Simulation summary

Compound & Space group & Case & Method & Remark & Result & experimental value \\
\hline
(11-20) TiCu surface & P-6m2 & 4.1 Å thick film & PET-MAD-S 1.6 (machine-learned potential) & - & surface energy 1.81 J/m2 & - \\
(100) Fe$_{2}$As surface & P4/nmm & 8.9 Å thick film & MACE-MPA-0 (machine-learned potential) & - & surface energy 1.15 J/m2 & - \\
ordered HfSe$_{1.5}$Te$_{0.5}$ & P3m1 & S$_\text{Se}$ (site 1 of 3), 1/12 substitution & PBE+D3(BJ) & - & density of states within about 0.4 eV of the Fermi level 0.402 states/eV per atom & - \\
Cu2GaAlO4 & P-3m1 & (11-20) surface, 4.4 Å film & DFT-PBEsol & - & calculated band gap 0.88 eV & bulk CuAl0.5Ga0.5O2 (alloy, R-3m): band gap 2.84 eV (optical absorption) \\
(100) KLiZnS$_{2}$ surface & I-4m2 & 5.9 Å thick film & DFT-PBE & doubtful: it includes the strain energy of another functional's geometry & surface energy 0.66 J/m2 & - \\
KNa3Ag8S6 & Cm & - & PET-OMAD-S (machine-learned potential) & - & volume 20.2 Å³/atom & - \\
NaMgBO$_{3}$ & C2/c & Pb$_\text{Na}$, 1/6 substitution & LAK & doubtful: it includes the strain energy of another functional's geometry & substitution energy 4.29 eV & - \\
Sn4Ge3 & C2/m & (001) surface, 6.1 Å film & DFT (r2SCAN) & - & work function 4.10 eV & - \\